Calculated properties

hybrid DFT (HSE06) predicts that Si2(CN2)N2 (Aea2) has a theoretical direct band gap of 5.83 eV.
DFT (r2SCAN) predicts that In2Ti2O7 (Pnma) (without spin polarization) has a theoretical direct band gap of 1.56 eV.
hybrid DFT (HSE06) predicts that SrCaSn (Pnma) has a theoretical direct band gap of 0.67 eV, a density ρ of 3.87 g/cc and an E_hull (compound itself excluded from the hull) of -35 meV atom⁻¹.
hybrid DFT (HSE06) gives Tl2Ba3O6 (I4/mmm) a theoretical direct band gap of 1.44 eV.
hybrid DFT (HSE06) predicts that TaV2O6 (P1) has a theoretical direct band gap of 2.60 eV, a density ρ of 6.13 g/cc and an E_hull (compound itself excluded from the hull) of 79 meV atom⁻¹.
DFT (r2SCAN) gives β-K2SO4-type Tl2SeO4 a theoretical direct band gap of 3.82 eV and a theoretical E_g (with SOC) of 3.63 eV.
As measured, BiGaTeO6 (P312) has a band gap of 3.49 eV (298 K, UV-vis diffuse reflectance). hybrid DFT (HSE06) gives BiGaTeO6 (P312) a theoretical direct band gap of 3.74 eV and a theoretical E_g (with SOC) of 2.99 eV.
hybrid DFT (HSE06) predicts that In(SH)S (Pmn2_1) has a theoretical direct band gap of 2.05 eV and a theoretical E_g (with SOC) of 2.00 eV.